Calculated properties

Formula; Symmetry; Method; Result; experimental value
Mg3SSe2; Immm, No. 71; HSE06; theoretical direct band gap 2.901 eV; -
V6WGe; Pm-3, No. 200; WC; cell volume per atom 13.5 Å³ per atom; -
Rh2Au3; I4/mmm, No. 139; HSE06; theoretical band-gap energy 0.00 eV; -
scheelite-type calcium molybdate; -; GW (G0W0@HSE06); theoretical band-gap energy 5.87 eV; band gap 4.5 eV (tetragonal scheelite, single crystal, optical absorption)